Simulation summary

At the GGA-PBE level, zircon-type CrGdO₄ shows a magnetic moment per atom of 1.0 μ_B/atom. In the lab, it shows a saturation moment per atom of 1.312 μB (powder, 4 K, SQUID magnetometry at 9 T).
According to GGA-PBE, PtLi (space group P6̄m2, hexagonal) has a modulus of rigidity (G) of 51 GPa and a Young's modulus of 134 GPa.
At the r²SCAN level, Cr2UO6 (space group P-31m) shows a highest magnetic moment on any atom of 2.29 μB, a spontaneous magnetization of 0.00 T and an energy gain of the FM state over the most stable alternative spin configuration of -50 meV per magnetic atom.
At the r2SCAN+rVV10 level, SrNi3O6 (space group P-31m) shows a density of 5.03 g/cm3 and a cohesive energy of the solid of 4.91 eV atom⁻¹.
According to r2SCAN+rVV10, AuCs₃O₂ (space group P4₂/mnm, tetragonal) has an incompressibility of 32 GPa.
At the r²SCAN level, PtThC₆ (space group P3̄m1, trigonal) shows a density of 8.36 g/cm3, a decomposition energy ΔEd (compound minus competing phases) of 97 meV/atom, a cohesive energy of the solid of 7.39 eV atom⁻¹ and a DOS at EF of 0.35 per eV per atom.
According to GGA-PBEsol, UAsN (space group P4/nmm, tetragonal) has a calculated energy band gap of 0.0 eV.
At the GGA-PBE level, D03 AlFe₃ shows a density of 6.83 g/cm3, a decomposition energy ΔEd (compound minus competing phases) of 5 meV/atom, a cohesive energy of the solid of 4.73 eV atom⁻¹ and a DOS at EF of 0.75 per eV per atom. In experiments on AlFe3 (Fm-3m), the density is 6.72 g/cm³.
According to r²SCAN, ReNaO₄ (space group P4̄3m, cubic) has a density of 4.58 g/cm3, a decomposition energy ΔEd (compound minus competing phases) of 47 meV/atom and a cohesive energy of the solid of 5.27 eV atom⁻¹. In the lab, ReNaO4 (I41/a) shows a density of 5.24 g/cm³.
At the r2SCAN+rVV10 level, PdMgF₆ (space group R3̄, rhombohedral) shows an enthalpy of formation of -2.4 eV atom⁻¹.
According to r²SCAN, MgLiKSi (space group F4̄3m, cubic) has a magnetic moment per atom of 0.0 μ_B/atom.
According to r²SCAN, InHg₂KO₄ (space group P1̄, triclinic) has an enthalpy of formation of -1.1 eV atom⁻¹.
At the PBE0 level, RbBrF₆ (space group Fm3̄m, cubic) shows an enthalpy of formation of -1.4 eV atom⁻¹.
According to r²SCAN, Mg2MnRh (space group Fm-3m) has a cell volume per atom of 16 A^3/atom.
At the r2SCAN+rVV10 level, KC8 (space group Fddd) shows a magnetic moment per atom of 0.0 μ_B/atom.
According to r²SCAN, TiLiSi₂O₆ clinopyroxene (space group C2/c, monoclinic) has a calculated minimum direct energy gap of 0.50 eV.